Calculated properties

Compound  Space group  Case  Functional  Remark  Result  experiment
CmVO4  I4_1/amd  -  r2SCAN+U  -  formation energy per atom -3.1 eV per atom  -
Hf3Te2Se4  P31m  temperature: 300, carriers: electrons, doping: 19  AMSET in r2SCAN with spin-orbit coupling  -  n-type carrier mobility at 300 K computed with AMSET 57 cm²/Vs; AMSET thermopower at n = 10¹⁹ cm⁻³ and T = 300 K -304 μV K⁻¹; maximum n-type power factor at 300 K (AMSET) 47.8 μW/(cm K²)  -
C6Cl6  P21/c  (010) surface  r2SCAN+rVV10  -  surface energy γ 0.1 J m⁻²  -
BeWO(PO4)2  P2/c  -  DFT (r2SCAN)  -  formation energy per atom -2.4 eV per atom  -
Pb4SbP3  P-3  temperature: 300  r2SCAN+rVV10  -  phonon thermal conductivity along the c axis at 300 K from r2SCAN Boltzmann transport calculations 0.48 W/mK  -
CuB3S4  C2/m  -  hybrid DFT (HSE06)  -  calculated minimum direct energy gap 2.34 eV  -
MoCoB  Pnma  -  DFT (r2SCAN)  -  volume 10 Å^3/atom  volume 10.39 Å³/atom (diffraction)
Sr6Nb7O21  R-3  (13-41) slab  r2SCAN+rVV10  -  surface energy γ 1.5 J m⁻²  -
theta-aluminum(III) oxide  -  -  hybrid DFT (HSE06)  -  calculated energy band gap 6.6 eV  band gap 7.4 eV (θ)
Li5Al10Nb3V2N20  P2_1  (10-2) slab  DFT (r2SCAN)  may be polar  surface energy γ 1.9 J m⁻²  -
Au4Be3  Im-3m  -  DFT (r2SCAN)  -  formation energy per atom -0.1 eV per atom  -
Lu2O2Te  P-3m1  -  DFT (r2SCAN)  -  modulus of rigidity (G) 68 GPa; Young's modulus 169 GPa  -
Pt2P2HS2Cl  Pc  (210) surface  DFT (r2SCAN)  -  surface energy γ 0.6 J m⁻²  -
Li4Cu2TaVS8  P-4m2  temperature: 300  Boltzmann equation in r2SCAN  -  mean κ_lat at T = 300 K obtained by solving the phonon Boltzmann equation with r2SCAN force constants 4.24 W/mK; lowest directional κL at 300 K (r2SCAN) 2.42 W/mK; κph anisotropy (most conductive over least conductive direction) at T = 300 K in r2SCAN 3.2; mode-averaged phonon linewidth normalized by frequency at 300 K with the r2SCAN meta-GGA 4.4 %; relative coherence contribution to the lattice thermal conductivity at 300 K (BTE, r2SCAN) 3.28 %  -
BaCaSn2Te2O12  P312  -  hybrid DFT (HSE06)  -  calculated energy band gap 4.6 eV  -
Ba3Mn7O10  Pmmn  -  r2SCAN+U  -  formation energy per atom -2.3 eV per atom  -
Zn3Ru8Te19  Cmc21  -  r2SCAN+rVV10  -  mass per unit volume 8.29 g/cm3; decomposition energy (negative if stable) 58 meV per atom; E_coh per atom 3.92 eV per atom  -
Y2Sc2Zr2BeB11  Pm  -  DFT (r2SCAN)  -  volume 11 Å^3/atom  -
hexagonal zinc thioindate  P-3m1  (0001) slab  r2SCAN+rVV10  -  ionization potential 5.0 eV  -
RbNiN2  P4/mmm  -  DFT (r2SCAN)  -  mass per unit volume 3.36 g/cm3; decomposition energy (negative if stable) 20 meV per atom; E_coh per atom 3.87 eV per atom; electronic DOS g(EF) 0.30 per eV per atom  -
MgPdAs  I4/mmm  -  DFT (r2SCAN)  -  modulus of rigidity (G) 22 GPa; Young's modulus 62 GPa  -
AgSi4As3  P-43m  temperature: 300, grain: 50  Boltzmann equation in PET-MAD, on a structure that the potential relaxed and DFT didn't  -  ratio of coherences' conductivity κC to total lattice thermal conductivity at 300 K (Boltzmann equation, machine-learned force field) 8.79 %; relative contribution of four-phonon processes to the scattering of heat-carrying modes at 300 K, from the Boltzmann transport equation with a machine-learned potential 14.5 %; MFP below which phonons contribute 50% of κ_lat at 300 K (ML potential, BTE) 6.0 nm; phonon thermal conductivity along a at 300 K from the BTE with MLIP force constants 2.18 W/mK; b-axis lattice thermal conductivity at 300 K (machine-learned interatomic potential, phonon BTE) 2.18 W/mK; lattice contribution to the c-axis thermal conductivity at 300 K from Boltzmann transport theory with a machine learning potential (MLP) 2.18 W/mK  -
InSiSe3  P-31m  wavelength: 470, thickness: 400, diameter: 20, bias: 0.8, gap: HSE06, bands: semilocal  AMSET (on r2SCAN's bands)  -  μn (photodiode) 266.1 cm²/Vs; hole drift mobility in the photodiode 15.4 cm²/Vs  -
theta-CuGa2  -  -  DFT (r2SCAN)  -  volume 15 Å^3/atom  volume 15.59 Å³/atom (diffraction)
K8Hf4(O2)F22  P-1  -  r2SCAN+rVV10  -  mass per unit volume 4.82 g/cm3; decomposition energy (negative if stable) 24 meV per atom; E_coh per atom 5.24 eV per atom  -
Mg2HfTiN4  R-3m  gap: HSE06, wavelength: 248, period: 100, width: 30, height: 150  PBEsol with the gap of HSE06, with independent particles  -  film refractive index at 248 nm 2.66; extinction coefficient k of the film at 248 nm 1.45  -
Cu6TiWTe8  F-43m  -  DFT (r2SCAN)  -  mass per unit volume 6.50 g/cm3; decomposition energy (negative if stable) -39 meV per atom; E_coh per atom 3.67 eV per atom  -
WMoN  P-42_1m  -  DFT (PBEsol)  -  K0 344 GPa  -
silyl rubidium  R3m  temperature: 300  Boltzmann equation in PET-MAD, on a structure that the potential relaxed and DFT didn't  -  average phonon broadening relative to mode frequency at 300 K from the BTE with a machine-learning force field 87.00 %  -
Cd2ZnSe3  Imm2  -  phonons at Γ and the response to a field (r2SCAN+rVV10)  -  εs (AMSET input) 9.8; effective polar-mode energy Epo 27 meV  -
La4MgRu  F-43m  -  DFT (r2SCAN)  -  modulus of rigidity (G) 16 GPa; Young's modulus 42 GPa  -
CaNpO4  C2/m  -  r2SCAN+U  -  maximum local magnetic moment 0.98 Bohr magnetons; saturation magnetization 0.15 T; ferromagnetic stabilization energy relative to the lowest competing magnetic order 2 meV per magnetic atom  -